{"formula": "Ir3TaTi4", "sg": "I4/mmm, tetragonal", "xc": "PBEsol", "remark": "without LO-TO splitting", "highest zone-center phonon [cm⁻¹]": 328}
{"formula": "Ir2O8RuV", "sg": "Immm, orthorhombic", "xc": "PBEsol", "remark": "doubtful", "lowest optical phonon at the zone centre (negative if imaginary) [cm⁻¹]": 106.5}
{"formula": "As4Mg3P2Sr3", "sg": "P-62m, hexagonal", "xc": "MACE-MPA-0 (machine-learned potential)", "remark": "doubtful: the cell is unstable against strain in DFT", "elastic constant C11 [GPa]": 95.27, "elastic constant C12 [GPa]": 45.02, "elastic constant C13 [GPa]": 28.03, "elastic constant C33 [GPa]": 88.66, "elastic constant C44 [GPa]": -1.52}
{"formula": "CdMgP3SbSi2", "sg": "P1, triclinic", "xc": "PBEsol", "remark": "doubtful", "static dielectric constant": 13.9}
{"formula": "C4Ti2V3", "sg": "C2/m, monoclinic", "xc": "GFN1-xTB (tight binding)", "remark": "without LO-TO splitting", "highest zone-center phonon [cm⁻¹]": 555}
{"formula": "Ba2HfO6Zr", "sg": "P4/mmm, tetragonal", "xc": "MS0", "volume [Å³ per atom]": 14.7}
{"formula": "Hg3Mg3Se5Te", "sg": "P3m1, trigonal", "xc": "PET-OMAD-S (machine-learned potential)", "remark": "without LO-TO splitting", "highest zone-center phonon [cm⁻¹]": 286}
{"formula": "CsI2", "sg": "C2/m", "case": "-2% biaxial strain in the (100) plane", "xc": "PET-OMAD-S (machine-learned potential)", "energy relative to the unstrained cell [meV/atom]": 1.994, "mean in-plane stress, positive in tension [GPa]": -0.333}
{"formula": "Cs2F6RbSb", "sg": "R3, rhombohedral", "xc": "r²SCAN", "volume [Å³ per atom]": 22.2}
{"formula": "AlMoNiTi", "sg": "F-43m, cubic", "xc": "r²SCAN", "density [g/cm³]": 6.824, "mean distance to the nearest neighbour [Å]": 2.627, "lattice constant a [Å]": 6.068, "mean distance from the Mo site to its 8 nearest neighbours [Å]": 2.627}
{"formula": "BiO2Y2", "sg": "I4/mmm, tetragonal", "xc": "PBEsol", "remark": "doubtful", "lattice constant c [Å]": 13.35, "experiment": "a = 3.874, c = 13.265 Å (ThCr2Si2 type, polycrystal, post-oxidized then vacuum annealed, powder XRD Rietveld)"}
{"formula": "NiPtAu2", "sg": "P2/m", "xc": "HSE06", "density of states within about 0.4 eV of the Fermi level [states/eV per atom]": 0.297, "spin polarisation near the Fermi level [%]": -13.61, "largest spin moment on one atom [μB]": 1.036, "energy of mixing from PtAu and NiAu in the R-3m structure [meV/atom]": -57.70}
{"formula": "As2CsRbSr2", "sg": "P4mm, tetragonal", "xc": "LC-ωPBE", "calculated band gap [eV]": 5.83}
{"formula": "tI16-B2CO", "xc": "GW (G₀W₀@HSE06)", "calculated band gap [eV]": 4.98}
{"formula": "AlCo2Ge2", "sg": "P-3m1, trigonal", "xc": "PBEsol", "density of states within about 0.2 eV of the Fermi level [states/eV per atom]": 0.369, "shear modulus (Hill average) [GPa]": 73.89, "Young's modulus (Hill average) [GPa]": 191.6, "elastic constant C11 [GPa]": 241.1, "elastic constant C12 [GPa]": 92.65, "elastic constant C13 [GPa]": 102.0}
{"formula": "scheelite-type O4VY", "sg": "I4_1/a, tetragonal", "xc": "r²SCAN", "volume [Å³ per atom]": 11.8, "experiment": "O4VY (I41/amd): volume = 13.28 Å³/atom (diffraction)"}